Compound, Symmetry, Case, Theory, Remark, Result, experiment
In2NP, #115, -, SCAN, -, volume 20 Å³ per atom, -
Sn5S4Se6, #164, -, WC, doubtful: it includes the strain energy of another functional's geometry, formation energy -0.4 eV per atom, -
Ta2PdSe5, -, sheet, LDA, doubtful, work function 5.3 eV, -
stishovite (SiO2), -, -, AM05, -, calculated smallest direct gap 5.131 eV, "optical gap = 8.75 eV (single crystal, 290 K, optical absorption threshold)"
LiNaB2O4, #82, at 6 GPa, AM05, -, calculated smallest direct gap 7.139 eV, -
AgLiCSe3, #9, -, MACE-MPA-0 (machine-learned potential), -, shear modulus (Hill average) 8.44 GPa; Young's modulus (Hill average) 22.79 GPa, -
VTi, #187, -, PBEsol, -, formation energy 0.2 eV per atom, -
ThTe3, -, sheet, r2SCAN, -, lowest optical phonon at the zone centre (negative if imaginary) 20.51 cm⁻¹, -
Cu2CoTi, #99, +1% equibiaxial strain in (001), PBE, doubtful, "mean in-plane stress, positive in tension 2.673 GPa", -
Pt3Pd4NiSi8, Pm, +3% uniaxial strain along [100], LDA, -, "density of states within about 0.4 eV of the Fermi level 0.260 states/eV per atom; energy relative to the unstrained cell 7.513 meV/atom; uniaxial stress, positive in tension 5.571 GPa", -
w-BN, #186, -, PW91, -, volume 6 Å³ per atom, BN (F-43m): volume = 5.91 Å³/atom (diffraction)
IrMoO5, Amm2, -, PBE, -, longest distance from O to its first shell of neighbours 2.075 Å, -
elpasolite AgCs2SbCl6, -, uniaxially strained by -3% along [001], PBE, -, volume 32 Å³ per atom, "unstrained AgCs2SbCl6 (Fm-3m): volume = 30.32 Å³/atom (213 K, diffraction)"
BiNaSe2, #123, -, PET-OMat-S (machine-learned potential), -, lowest optical phonon at the zone centre (negative if imaginary) -141.8 cm⁻¹, -
Sr2HfRuO6, P4/mmm, -0.8% biaxial strain in the (100) plane, PBE, -, volume 13 Å³ per atom, -
SnInAu, #8, -, PW91, -, density of states within about 0.2 eV of the Fermi level 0.322 states/eV per atom, -
Mn3MgS4, #115, -, LDA, -, hole mass (harmonic mean over directions) 1.728 m_e; largest spin moment on one atom 4.242 μB, -
Sb2POCl, #129, -, LDA, -, formation energy -0.8 eV per atom, -
Fe3NiN, Pm-3m, at 6 GPa, PBE, doubtful, density of states at the Fermi level 1.329 states/eV per atom, -
NiIrGe2, #31, +1% equibiaxial strain in (001), PBEsol, -, "energy relative to the unstrained cell 2.375 meV/atom; mean in-plane stress, positive in tension 2.709 GPa", -
α-HgS, -, -, rVV10, -, volume 25 Å³ per atom, volume = 23.55 Å³/atom (diffraction)
SnPbO2, #99, +2.4% equibiaxial strain in (001), r2SCAN+rVV10, -, calculated band gap 1.0 eV, -
V2ThH2, #191, -, PET-OMat-S (machine-learned potential), -, volume 13 Å³ per atom, -
SiGe, #51, -3% equibiaxial strain in (100), PBEsol, -, "energy relative to the unstrained cell 22.94 meV/atom; mean in-plane stress, positive in tension -5.517 GPa", -
CdTe, -, -, PBEsol, doubtful, static dielectric constant 12, "static permittivity = 10.2 (zincblende, 300 K)"
Zr2LaNaO6, #123, -, HSE06@PBE, -, calculated smallest direct gap 5.238 eV, -
GaAsP2Se6, P21, -2% biaxial strain in the (100) plane, r2SCAN, -, calculated band gap 0.5 eV, -
PtTi6ZrSi8, #6, -, vdW-DF-cx, -, density of states within about 0.4 eV of the Fermi level 0.523 states/eV per atom, -
rocksalt EuS, #225, uniaxially strained by +1.6% along [111], TPSS, -, mean Fermi velocity 1.395 10⁵ m/s; largest spin moment on one atom 6.405 μB, -
Zn3CuO4, #12, -, HSE06, -, net magnetic moment 0.1 μB per atom, -
Ga2PSb, #115, "+1.5% biaxial strain in (001), no Poisson relaxation", PBE0, -, calculated band gap 1.5 eV, -
Li2PdGa, F-43m, -, AM05, -, calculated band gap 0.0 eV, -